r2SCAN meta-GGA predicts that K2Co(CO3)2 [R-3m] has a bulk modulus of 67 GPa.

DFT (PBEsol) gives Na2ZnS2 [Ibam] a ρ of 2.82 g/cm^3.

a test of r²SCAN's magnetic order (no splitting calculated) gives KMnOF2 [I4/mcm] a HSE06-calculated average altermagnetic (AM) splitting of opposite-spin bands of 0.000 eV.

r2SCAN meta-GGA predicts that Ru2CuBe3 [P-3m1] (spin polarization neglected) has a volume per atom of 10.2 Å3/atom.

DFT (PBE) gives Rb2CaOsO6 [Fm-3m] a volume per atom of 15.3 Å3/atom.

In experiments on VOCl (Pmmn), the ordered moment is 1.3 μB (for V, roughly, at 2 K, by neutron diffraction, on a powder). r²SCAN+U predicts that VOCl [Pmmn] has a maximum on-site magnetic moment of 1.52 μB, a net magnetization of 0.00 T and an energy of the lowest non-ferromagnetic order relative to the ferromagnetic state of -11 meV per magnetic atom.

r²SCAN+rVV10 predicts that RbCdSb [P4/nmm] has a negative of the reaction energy for O2 uptake of 5.24 eV per molecule and a first-step O2 uptake by mass of 5.0 %.

r2SCAN meta-GGA predicts that SrVH2O [I4/mcm] has a formation energy per atom of -1.40 eV per atom.

HSE06 hybrid DFT gives RbAg4Cl5 [I-4] a volume per atom of 30.6 Å3/atom.

HSE06 hybrid DFT predicts that Rb2LiBiBr6 [Fm-3m] has a theoretical min. direct gap of 4.16 eV.

DFT (PBE) gives CdCrO4 [Cmcm] a theoretical min. direct gap of 2.20 eV.

r2SCAN meta-GGA predicts that BaTiWO6 [P312] has a ρ of 5.78 g/cm^3 and a cohesion energy of 6.52 eV per atom.